Computed values

Formula  Symmetry  System  Functional  Remark  Volume [Å³ per atom]  experimental value
CsCl-type MgAg  -  -  PBE  -  18.5  volume = 17.64 Å³/atom (diffraction)
TiWCo4  F-43m, #216  -  PBEsol  -  11.6  -
Sr2TiFeO6  Fm-3m, #225  -  PBEsol  doubtful  11.0  -
PdIr  R-3m, #166  -  r2SCAN  -  14.6  -
W2ZrS6  P3m1, #156  -  PBE+D3(BJ)  -  18.4  -
Zn2SSe  P3m1, #156  (0001) plane strained biaxially by +1.2%  PBEsol  -  21.1  -
Ge3SeTe2  C2/m, #12  at p = 3 GPa  r2SCAN  -  23.9  -
Bi4TeSe  P-3m1  -  PBEsol  -  31.7  -
SrCuSnO4  I4mm, #107  -  MACE-MPA-0 (machine-learned potential)  -  13.0  -
1T-TiSe2  -  -  r2SCAN+D3(BJ)  -  21.8  volume = 21.80 Å³/atom (diffraction)
CsKAgInCl6  P42/mmc, #131  -  PBEsol  -  27.7  -
NiAl  R-3m, #166  starting from the C2/m structure  AM05  -  12.2  NiAl (Pm-3m): volume = 11.96 Å³/atom (diffraction)
SnGe  P3m1  -  PBEsol  -  28.6  -
GaN  P63/mmc, #194  at p = 10 GPa  SCAN  -  10.6  GaN (P63mc) at ambient pressure: volume = 11.52 Å³/atom (diffraction)
Al4NPAs2  R3m, #160  -  GFN1-xTB (tight binding)  -  19.2  -
GdCuInO4  I4mm, #107  at p = 4 GPa  PBEsol  -  11.7  -
In3GaP4  R3m, #160  -  r2SCAN  -  24.3  -
WMoO6  P4cc, #103  (001) plane strained biaxially by -1.6%  PBEsol  -  13.1  -
FeCoPtNi  Pmmm, #47  (001) plane strained biaxially by +2%  PBEsol  -  12.2  -
BiSbSe3  C2/m  -  LDA  -  25.7  -
epsilon-GaTe  -  -  PET-OMat-S+D3(BJ) (machine-learned potential)  -  29.8  GaTe (C2/m): volume = 29.94 Å³/atom (diffraction)
NiIn2  Fm-3m, #225  -  AM05  -  19.2  -
hcp Ni  P63/mmc, #194  -  LDA  -  10.1  Ni (Fm-3m): volume = 10.94 Å³/atom (293 K, diffraction)
Ga2AlN3  R3, #146  (0001) plane strained biaxially by +1.2%  PET-OMat-S (machine-learned potential)  -  11.6  -